DFT results

formula & space group & functional & cell volume per atom [Å³ per atom] & measured \\
\hline
half-Heusler NbRuSb & F-43m & optB86b-vdW & 19 & - \\
Ba3NiOs2O9 & No. 164 & r2SCAN+U & 13 & - \\
K2NaInBr4 & P4/mmm & r²SCAN & 34 & - \\
BaSrHf2O6 & Pmc21 & r²SCAN & 14 & - \\
EuMo2Al4 & No. 139 & r²SCAN & 18 & - \\
L10 CoPt & No. 123 & r²SCAN & 13 & volume 13.34 Å³/atom (diffraction) \\
CuMn2O4 & No. 166 & r²SCAN & 10 & CuMn2O4 (Fd-3m): volume 10.25 Å³/atom (diffraction) \\
Ti4VAlTe2 & I4/mcm & r²SCAN & 17 & - \\
PbBi3O8 & C2 & r²SCAN & 14 & - \\
GeI3 & No. 148 & rev-vdW-DF2 & 42 & - \\
K3BP2 & No. 136 & GGA-PBE & 32 & K3BP2 (C2/c): volume 29.20 Å³/atom (diffraction) \\
FeIr3 & No. 221 & GGA-PBE & 14 & - \\